TaI2Br2 in Immm / r2SCAN+rVV10 / cell volume per atom 32.6 Å³/atom
barium palladium platinum antimonide (Ba₂Pd₆PtSb) in C2/m / r2SCAN / cell volume per atom 22.8 Å³/atom
strontium yttrium sulfide (SrY₂S₃) in Immm / r2SCAN / cell volume per atom 22.8 Å³/atom
intermetallic Mn₃Fe₁₃ in Amm2 / r2SCAN / cell volume per atom 12.1 Å³/atom
erbium copper arsenide (ErCuAs₂) in P4/nmm / r2SCAN / cell volume per atom 18.2 Å³/atom [lab value: volume 18.30 Å³/atom (293 K, diffraction)]
C28H32O4S2 in P-1 / r2SCAN+rVV10 / cell volume per atom 9.0 Å³/atom [lab value: volume 9.65 Å³/atom (180 K, diffraction)]
intermetallic Sc₂ZrCo₃ in P-3m1 / r2SCAN / cell volume per atom 15.8 Å³/atom
barium antimonide (BaSb₂) in P2₁/m / r2SCAN+rVV10 / cell volume per atom 35.3 Å³/atom
RbCO₂F in P2₁/m / r2SCAN / cell volume per atom 18.2 Å³/atom
lutetium tungsten oxide (Lu₂WO₆) in P2₁2₁2₁ / r2SCAN / cell volume per atom 12.4 Å³/atom [lab value: Lu2WO6 (P2/c): volume 11.96 Å³/atom (300 K, diffraction)]
RaMnF6 in R-3m / r2SCAN+U / cell volume per atom 14.6 Å³/atom
Mn₂O(PO₄) in Pnma / r2SCAN+U / cell volume per atom 11.8 Å³/atom
potassium thallium vanadium chloride (KTl₃V₂Cl₉) in C2/m / r2SCAN+U+rVV10 / cell volume per atom 27.8 Å³/atom
Y8Sb3PTe4 in R-3m / r2SCAN+rVV10 / cell volume per atom 28.5 Å³/atom
intermetallic ScNbIr₂Bi₂ in Pmn2₁ / r2SCAN / cell volume per atom 21.6 Å³/atom
Pa6C5H in C2/m / r2SCAN / cell volume per atom 15.9 Å³/atom
lithium cerium zirconium sulfide (Li₃Ce₂ZrS₆) in C2/m / r2SCAN / cell volume per atom 20.9 Å³/atom
magnesium vanadium oxide (MgV₄O₁₀) in Pmm2 / r2SCAN+U / cell volume per atom 12.3 Å³/atom
Y2Hf2O5Se2 in I4/mmm / r2SCAN / cell volume per atom 17.2 Å³/atom
intermetallic Sc₃Pt in Pnma / r2SCAN / cell volume per atom 21.8 Å³/atom
intermetallic Ba₃Pt₈Ga in R3m / r2SCAN / cell volume per atom 20.6 Å³/atom
intermetallic Ti₃Rh₂Pd₂ in C2/m / r2SCAN / cell volume per atom 15.0 Å³/atom
dysprosium iron germanide (DyFe₄Ge₂) in P4₂/mnm / r2SCAN / cell volume per atom 15.1 Å³/atom
Ac₄N₂S₃ in Pnnm / r2SCAN+rVV10 / cell volume per atom 25.8 Å³/atom